Calculated properties

Crystal & Symmetry & System & Method & Remark & Result & experimental value \\
\hline
C$_6$H$_{18}$BGaO & P2$_1$/c, no. 14 & P = 1 GPa & r2SCAN+D3(BJ) & - & conduction-band effective mass 0.88 mₑ & - \\
Sc$_4$SnTe$_3$ & Pm$\bar{3}$m, no. 221 & - & HSE06 & - & average DOS within approximately ±0.2 eV of the Fermi level 0.313 states/eV per atom & - \\
Y$_2$C$_3$N$_6$ & C2/m, no. 12 & (001)-plane biaxial strain: -1.2% & SCAN & - & computed direct gap E$_g$,dir 2.936 eV & - \\
LaCoNb2O7Br & P4/mmm & -0.75% biaxial strain in the (001) plane & PBEsol & - & mean atomic volume 14.5 A^3/atom & - \\
Bi$_6$Se$_5$ & C2/m, no. 12 & - & PBEsol & - & average DOS within approximately ±0.4 eV of the Fermi level 0.440 states/eV per atom; Voigt–Reuss–Hill shear modulus 17.59 GPa; Young's modulus (Voigt–Reuss–Hill average) 46.48 GPa; Voigt-Reuss-Hill Poisson ratio ν$_{VRH}$ 0.321; longitudinal acoustic velocity (polycrystalline average) 2.735 km/s; polycrystalline shear wave velocity 1.404 km/s & - \\
LaFe12 & I4/mmm & - & PBEsol & - & heat of formation 0.07 eV per atom & - \\
LaFeO3 & R-3c & spins parallel & PBEsol+U & doubtful & mean atomic volume 12.1 A^3/atom & LaFeO3 (Pnma): volume = 12.10 Å³/atom (50 K, diffraction) \\
ScTe & P6$_3$/mmc, no. 194 & (0001)-plane biaxial strain: +1% & MACE-MPA-0 (machine-learned potential) & - & strain energy E$_s$ 0.970 meV atom⁻¹; mean in-plane normal stress in the tension-positive convention 0.608 GPa & - \\
Nb$_2$RuTi$_3$ & P6$_3$/mmc, no. 194 & - & HSE06 & - & single-crystal elastic constant C33 299.1 GPa; single-crystal elastic constant C44 69.52 GPa; Voigt-Reuss-Hill Poisson ratio ν$_{VRH}$ 0.304; longitudinal acoustic velocity (polycrystalline average) 6.227 km/s; polycrystalline shear wave velocity 3.301 km/s; Debye temperature Θ$_D$ from the average sound velocity 430.8 K & - \\
Cr6WSi & Pm-3 & - & r²SCAN & - & heat of formation 0.19 eV per atom & - \\
Y3ScO6 & R-3 & at 16 GPa & r²SCAN & - & computed direct gap E$_g$,dir 5.561 eV & - \\
Ba6Mn2N6O & R-3 & - & PBEsol & without LO-TO splitting & top zone-centre optical mode 827 cm^-1 & - \\